cubic ScN: theory against experiment

### Cohesive energy
| source | value | notes |
|---|---|---|
| AFQMC on cohesion (with the RPA's size correction) | 6.4 eV/atom | calculated |
| r2SCAN | 6.59 eV/atom | calculated |
| AFQMC, on the r²SCAN structure | 6.41 eV/atom | calculated |
| PBE | 6.6 eV/atom | calculated |
| the RPA on formation and cohesion (on PBE's orbitals) | 6.3 eV/atom | calculated |
| the RPA on formation and cohesion (on r²SCAN's orbitals) | 6.45 eV/atom | calculated |
| the RPA on formation and cohesion (on PBEsol's orbitals) | 6.28 eV/atom | calculated |
| r²SCAN+rVV10 | 6.76 eV/atom | calculated |
| RPA, on the r²SCAN structure | 6.45 eV/atom | calculated |
| lab | 6.7 eV per atom | rock-salt |

### Bulk modulus
| source | value | notes |
|---|---|---|
| PET-OMAD-S+D3(BJ) (machine-learned potential) | 204.6 GPa | calculated |
| PET-MAD-S 1.6 (machine-learned potential) | 202.3 GPa | calculated |
| PBE | 199.1 GPa | calculated |
| LDA | 220.7 GPa | calculated |
| PBEsol | 214.1 GPa | calculated |
| r2SCAN | 213.2 GPa | calculated |
| optB86b-vdW | 209.7 GPa | calculated |
| BLYP | 183.7 GPa | calculated |
| PW91 | 201.8 GPa | calculated |
| PET-OMat-S+D3(BJ) (machine-learned potential) | 203 GPa | calculated |
| rVV10 | 198.3 GPa | calculated |
| SevenNet-0 (machine-learned potential) | 178.7 GPa | calculated |
| AM05 | 208.6 GPa | calculated |
| r²SCAN+D3(BJ) | 218.5 GPa | calculated |
| lab | 221 GPa | powder, synchrotron XRD in a diamond anvil cell to 53.9 GPa |

### Density
| source | value | notes |
|---|---|---|
| r2SCAN | 4.3 g/cm³ | calculated |
| r²SCANh | 4.32 g/cm³ | calculated |
| PBEsol | 4.396 g/cm³ | calculated |
| HSE06 | 4.33 g/cm³ | calculated |
| r²SCAN+rVV10 | 4.33 g/cm³ | calculated |
| PBE | 4.266 g/cm³ | calculated |
| lab | 4.21 g/cm³ | B1 |
| lab | 4.34 g/cm³ | NaCl type, 298 K |

### Lattice thermal conductivity at 300 K
| source | value | notes |
|---|---|---|
| r2SCAN | 39 W/(m K) | calculated |
| Boltzmann equation in r²SCAN | 39.35 W/(m K) | calculated |
| lab | 27.9 W/(m K) | thermal conductivity, cubic |

### Lattice constant a
| source | value | notes |
|---|---|---|
| r2SCAN | 4.51 Å | calculated |
| HSE06 | 4.489 Å | calculated |
| rVV10 | 4.53 Å | calculated |
| LDA | 4.427 Å | calculated |
| r²SCAN+D3 | 4.48 Å | calculated |
| PBE0 | 4.488 Å | calculated |
| RPBE | 4.545 Å | calculated |
| LAK | 4.528 Å | calculated |
| AM05 | 4.466 Å | calculated |
| PBEsol | 4.466 Å | calculated |
| r²SCAN+D4 | 4.484 Å | calculated |
| PBE | 4.511 Å | calculated |
| BLYP | 4.552 Å | calculated |
| revPBE+D3 | 4.457 Å | calculated |
| lab | 4.502 Å | rocksalt |
| lab | 4.496 Å | face-centred cubic |
| lab | 4.44 Å | diffraction |
| lab | 4.505 Å | NaCl type |

### Volume
| source | value | notes |
|---|---|---|
| HSE06 | 11.31 Å³/atom | calculated |
| MACE-MPA-0 (a learned potential that was trained on PBE), at its own relaxed structure and not DFT's | 11.51 Å³/atom | calculated |
| revPBE+D3 | 11.07 Å³/atom | calculated |
| PBE+rVV10L | 11.44 Å³/atom | calculated |
| LAK | 11.62 Å³/atom | calculated |
| PBEsol | 11.14 Å³/atom | calculated |
| LDA | 10.87 Å³/atom | calculated |
| r2SCAN | 11.39 Å³/atom | calculated |
| r²SCAN-L | 11.38 Å³/atom | calculated |
| BEEF-vdW | 11.52 Å³/atom | calculated |
| PET-OMAD-S (machine-learned potential) | 11.14 Å³/atom | calculated |
| MACE-MPA-0 (machine-learned potential) | 11.52 Å³/atom | calculated |
| PBE0 | 11.3 Å³/atom | calculated |
| revTPSS | 11.49 Å³/atom | calculated |
| lab | 10.94 Å³/atom | diffraction |
| lab | 11.39 Å³/atom | diffraction |